Within PET-OMAD-S (machine-learned potential), triclinic K2SSb2Se3 (P1) is found to have a cell volume per atom of 31.2 Å³/atom.
hexagonal MoN2 (P-6m2) was studied in r²SCAN, where its cell volume per atom equals 9.4 Å³/atom.
orthorhombic O8Si3W (Immm) was studied in SevenNet-l3i5 (machine-learned potential), where its cell volume per atom equals 9.2 Å³/atom.
tetragonal Ge5Si (I-4m2) (+0.8% (001) biaxial strain) was studied in GGA-PBEsol, where its cell volume per atom equals 22.5 Å³/atom.
Within HSE, orthorhombic Au3Cu3Hf3TiZr2 (Cmm2) is found to have a cell volume per atom of 18.0 Å³/atom.
Within MACE-MPA-0 (machine-learned potential), monoclinic Be2PSb3Si2 (C2) is found to have a cell volume per atom of 22.7 Å³/atom.
cubic Co4N (Pm-3m) was studied in optB86b-vdW, where its cell volume per atom equals 10.1 Å³/atom.
Within PET-OMat-S+D3(BJ) (machine-learned potential), GaAl2N3 (Immm) (at 6 GPa) is found to have a cell volume per atom of 8.5 Å³/atom.
Within HSE, rhombohedral Ca3MoO6 (R-3) is found to have a cell volume per atom of 13.8 Å³/atom.
Within GGA-PBEsol, monoclinic N2Y (C2/c) is found to have a cell volume per atom of 12.3 Å³/atom.
Within WC, rhombohedral CaO6PbSrZr (R3) is found to have a cell volume per atom of 14.2 Å³/atom.
Within mBEEF, tetragonal CsCuK4O2Se (P4/mmm) (uniaxial strain ∥ [001]: -0.75%) is found to have a cell volume per atom of 29.9 Å³/atom.
Within MACE-MPA-0 (machine-learned potential), tetragonal LiZr5 (P4/mmm) is found to have a cell volume per atom of 22.4 Å³/atom.
Experimentally, unstrained GePdTi (P-62m) has a volume of 15.52 Å³/atom (293 K, diffraction). half-Heusler GePdTi (+0.75% (110) biaxial strain) was studied in GGA-PBEsol, where its cell volume per atom equals 17.1 Å³/atom.
trigonal In2PSb (P3m1) was studied in GGA-PBEsol, where its cell volume per atom equals 29.8 Å³/atom.
BaPbTe2 (R3m) was studied in PET-MAD-S 1.6 (machine-learned potential), where its cell volume per atom equals 39.1 Å³/atom.